1. Ni4PtCu4 (No. 139): r2SCAN meta-GGA volume 11.5 Å3/atom
2. RbInIBr (No. 123): r2SCAN+rVV10 volume 41.6 Å3/atom
3. Hf2PdP2 (P63/mmc): r2SCAN meta-GGA volume 16.9 Å3/atom
4. MnPd5Si (No. 123): r2SCAN meta-GGA volume 15.0 Å3/atom
5. Sr2Pd4ZnAs3 (P-4m2): r2SCAN meta-GGA volume 19.7 Å3/atom
6. Cu4Au4Al3 (No. 139): r2SCAN meta-GGA volume 14.4 Å3/atom
7. Li3Sm2TmSe6 (No. 12): r2SCAN meta-GGA volume 23.6 Å3/atom
8. C3H6N2O (No. 88): r2SCAN+rVV10 volume 7.7 Å3/atom; vs measured: volume 7.97 Å³/atom (100 K, diffraction)
9. TaFeNi2 (No. 123): r2SCAN meta-GGA volume 12.2 Å3/atom
10. HfRhGa5 (P4/mmm): r2SCAN meta-GGA volume 16.7 Å3/atom
11. Sr6Ca2Mn5Fe3O24 (No. 3): r2SCAN+U volume 11.0 Å3/atom
12. Ca4PuS5 (No. 139): r2SCAN meta-GGA volume 23.1 Å3/atom
13. Ba3Cu2PuO9 (C2/m): r2SCAN+U volume 13.9 Å3/atom
14. Y2NiRhB2N2 (No. 115): r2SCAN meta-GGA volume 11.9 Å3/atom
15. cryolite-type Na3ScF6: r2SCAN meta-GGA volume 12.9 Å3/atom; vs measured: volume 13.20 Å³/atom (diffraction)
16. Sr2NiZn6Ga (No. 166): r2SCAN meta-GGA volume 20.2 Å3/atom
17. TlTa3O6(SeO3)2 (P-3m1): r2SCAN meta-GGA volume 15.1 Å3/atom
18. Cr6US8 (No. 148): r2SCAN meta-GGA volume 18.2 Å3/atom
19. Eu2Os3B5 (No. 5): r2SCAN meta-GGA volume 14.3 Å3/atom; vs measured: volume 14.34 Å³/atom (diffraction)
20. Sc6Cu5Au (No. 65): r2SCAN meta-GGA volume 17.4 Å3/atom
21. TiVO4 (No. 1): r2SCAN+U volume 11.3 Å3/atom
22. Sc4Ge2N (No. 139): r2SCAN meta-GGA volume 18.3 Å3/atom
23. Sc6SbAs3S2 (No. 12): r2SCAN meta-GGA volume 20.4 Å3/atom
24. Y3ZnN (No. 62): r2SCAN meta-GGA volume 21.3 Å3/atom